BaNiGe in Pnma, (100) surface, 8.8 Å film | r²SCAN | average nearest-neighbor distance 2.574 angstrom | separation of the film's two opposite outermost atomic planes 7.338 angstrom | shortest interatomic contact 2.276 angstrom
cubic indium mononitride, Zr at the In position (Zr_In), dopant: Zr, 12.5% | GGA-PBEsol | computed gap between the highest occupied and lowest unoccupied levels 0.000 eV
BaNiCu2 in R-3m, (11-20) surface, 4.2 Å film | r²SCAN | near-Fermi-level density of states (DOS, window half-width ≈ 0.2 eV) 0.677 states/eV per atom
RbCrCl3 in P-1, triclinic, neutral Cl interstitial (Cl_i), 30-atom supercell, referenced to the pure elements | MACE-MPA-0 (machine-learned potential) (remark: not the ground state) | defect formation energy -1.03 eV
(001) CeRu4Sn6 surface in I-42m, tetragonal, 14.6 Å slab | HISS (remark: doubtful: it includes the strain energy of another functional's geometry) | E_surf 1.70 J m-2
BaCaHgBi2 in Cmc2_1, orthorhombic | r²SCAN (remark: doubtful: so small a gap may close between the k-points) | computed bandgap energy 0.02 eV
SrTl2O2 in R-3m, sheet, 2 layers | vdW-DF-cx | electron affinity 2.86 eV
AlNbCN in P3m1, trigonal, Hf at the Nb position (Hf_Nb) (next to 1 C and 4 N), site fraction 1/12 | r²SCAN+rVV10 | near-Fermi-level density of states (DOS, window half-width ≈ 0.4 eV) 0.166 states/eV per atom
filled skutterudite EuFe4Sb12, neutral O at an interstitial site (O_i), calculated in a cell of 34 atoms | GGA-PBEsol (remark: not the ground state) | near-Fermi-level density of states (DOS, window half-width ≈ 0.4 eV) 0.846 states/eV per atom | spin polarization near the Fermi level 53.97 % | total magnetic moment per cell 10.23 μ_B | largest local spin magnetic moment μ_spin 6.794 μ_B
nickel tungsten oxide in P2/c, monoclinic, Al at the W position (Al_W), dopant: Al, 12.5% | r²SCAN (remark: not the ground state) | unit-cell edge length a 4.515 angstrom | cell length b 5.573 angstrom | lattice parameter c 4.899 angstrom | ⟨dNN⟩ (dopant site, 6-fold coordination) 1.946 angstrom | lattice volume change on a per-atom basis -3.095 %
GaSF in Pnnm, orthorhombic, 2D slab, number of layers: 2 | PBEsol+D3 | electron affinity 5.00 eV
Ba4LaRu3O12 in R-3m, rhombohedral, Mo at the Ru position (Mo_Ru) (site 1 of 2), site fraction 1/6 | GGA-PBEsol (remark: not the ground state) | near-Fermi-level density of states (DOS, window half-width ≈ 0.4 eV) 0.416 states/eV per atom | spin polarization near the Fermi level -34.96 % | total magnetic moment per cell 6.059 μ_B | largest local spin magnetic moment μ_spin 0.960 μ_B
CaMgS2, thin film exposing the (001) face, ~8 Å thick, indexed on the ordered crystal's axes, outermost Mg replaced by Cd | HSE06 | electron affinity 2.37 eV
Cs3RbAg2Bi2 in Pm, K substituting for Cs (site 1 of 3), 16.7% K | HSE06 | unit-cell edge length a 7.207 angstrom | cell length b 6.899 angstrom | lattice parameter c 7.234 angstrom | ⟨dNN⟩ (dopant site, 15-fold coordination) 4.194 angstrom | lattice volume change on a per-atom basis -2.285 %
ZnGaSnSb3 in Imm2, orthorhombic, neutral vacant Sb site (Va_Sb) (next to 2 Sn and 2 Zn), 30-atom supercell, referenced to the pure elements | SevenNet-l3i5 (machine-learned potential) | defect formation energy 0.69 eV
Y3Ir2In4 in P-6, hexagonal, neutral vacant Y site (Va_Y), 27-atom supercell, referenced to the pure elements | MACE-MPA-0 (machine-learned potential) | defect formation energy 3.01 eV
(11-20) BaCeN2 surface in P6_3/mmc, hexagonal, 9.1 Å slab | HSE06 | VBM depth below vacuum 2.04 eV
Nb4AlB in P4/mcc, (101) surface, 3.9 Å film | vdW-DF2 (remark: doubtful: it includes the strain energy of another functional's geometry) | E_surf 2.00 J m-2
wolframite-type ScNbO4 in P2/c, Se substituting for O (next to 1 Nb and 2 Sc), 1 in 16 | B3PW91 | computed largest eigenvalue gap in the neighborhood of the Fermi level 3.745 eV | computed gap between the highest occupied and lowest unoccupied levels 3.745 eV; vs expt.: undoped ScNbO4 (monoclinic wolframite-type, P2/c): band gap 4.8 eV (powder, UV-vis diffuse reflectance)
InNbO4 in P2/c, Ag substituting for In, 25% Ag | AM05 (remark: doubtful: the moment doesn't fit the electron count, so bands are partly filled on this k-mesh) | total magnetic moment per cell 1.895 μ_B | largest local spin magnetic moment μ_spin 0.656 μ_B
BaPt2Zn2 in I4/mmm, tetragonal | r²SCAN | unit-cell edge length a 4.360 angstrom | lattice parameter c 10.99 angstrom
ZrSn3TeS7 in Pm, monoclinic | rev-vdW-DF2 | near-Fermi-level density of states (DOS, window half-width ≈ 0.4 eV) 0.135 states/eV per atom | excess enthalpy over a mechanical mixture of P2/m ZrSn3S8 and P2/m ZrSn3Te8 3.945 meV atom⁻¹
enargite-type copper selenophosphate, Cd at the Cu position (Cd_Cu) (site 1 of 2), site fraction 1/12 | HSE06 (remark: doubtful) | computed largest eigenvalue gap in the neighborhood of the Fermi level 0.724 eV; vs expt.: undoped Cu3PSe4 (Pmn21): band gap 1.35 eV (optical band gap)
Ti4CoBi2 in I4/mcm, (101) surface, 10.9 Å film | LDA | computed bandgap energy 0.00 eV